{"formula": "orthorhombic OsSe2", "sg": "Pnnm", "case": "same cell size and shape as FeSe2", "xc": "DFT-LDA", "theoretical energy gap [eV]": 0.48}
{"formula": "rhombohedral BaTiO3", "sg": "R3m", "case": "-1% uniaxial strain along [0001]", "lab value": "unstrained BaTiO3 (P4mm): smallest direct gap 3.05 eV (298 K, optical absorption)", "xc": "HSE06 hybrid DFT", "theoretical min. direct gap [eV]": 4.362}
{"formula": "HfSiO4", "sg": "Cmmm", "lab value": "HfSiO4 (I41/amd): formation enthalpy -2050 kJ/mol (powder, 298 K, drop solution calorimetry)", "xc": "LAK", "E_form [eV/atom]": -3.20}
{"formula": "tetragonal HfO6Sr2Zr", "sg": "P4/mbm", "xc": "GGA-PBEsol", "remark": "doubtful", "directionally averaged hole effective mass (harmonic mean) [m0]": 2.611}
{"formula": "trigonal AlN2Ta", "sg": "P-3m1", "xc": "GGA-PBE", "crystallographic density D_x [g/cm^3]": 9.995, "average nearest-neighbor distance [Å]": 2.098, "a [Å]": 2.901, "c-axis length [Å]": 5.378, "average Al-site bond length (6 nearest neighbors) [Å]": 2.044}
{"formula": "Mg2SeTe", "sg": "R3m", "xc": "DFT-LDA", "theoretical energy gap [eV]": 1.68}
{"formula": "rhombohedral HfO8Zr3", "sg": "R-3m", "xc": "HSE06 hybrid DFT", "theoretical min. direct gap [eV]": 5.383}
{"formula": "AgCo2Ni", "sg": "P4mm", "case": "on the lattice of FeCo2Ni", "xc": "WC", "net spin moment [Bohr magnetons per atom]": 0.91}
{"formula": "monoclinic AlIn3N4", "sg": "Pm", "case": "same cell size and shape as Ga3AlN4", "xc": "GGA-PBE", "average nearest-neighbor distance [Å]": 1.888, "average In-site bond length (4 nearest neighbors) [Å]": 2.015}
{"formula": "monoclinic CrF7Y", "sg": "P2_1", "xc": "r2SCAN meta-GGA", "maximum local spin moment [Bohr magnetons]": 1.980}
{"formula": "BaSrHfPbO6", "sg": "F-43m", "xc": "SevenNet-l3i5 (machine-learned potential)", "remark": "without LO-TO splitting", "maximum zone-center phonon frequency (no LO-TO splitting) [cm-1]": 751}
{"formula": "rhombohedral CsF6Pb2Tl", "sg": "R3", "case": "under biaxial strain of -1% in the (0001) plane", "xc": "GGA-PBE", "theoretical energy gap [eV]": 3.41}
{"formula": "trigonal AlAs2In5P4", "sg": "P3m1", "case": "under biaxial strain of -1% in the (0001) plane", "xc": "GFN1-xTB (tight binding)", "mean atomic volume [Å^3/atom]": 25.5}
{"formula": "CuFeC2O6", "sg": "R-3", "xc": "GGA-PBE", "remark": "doubtful: the gap is so narrow that the bands may be crossed or inverted", "theoretical energy gap [eV]": 0.03}
{"formula": "hexagonal Gd2O3", "sg": "P-3m1", "xc": "GGA-PBEsol", "remark": "doubtful", "electron effective mass [m0]": 3.14}
{"formula": "hexagonal N4Nb3Ta", "sg": "P-6m2", "case": "uniaxially strained by +1.5% along [0001]", "xc": "PET-OMAD-S (machine-learned potential)", "strain energy [meV/atom]": 4.471, "axial stress under uniaxial loading (tensile positive) [GPa]": 9.062}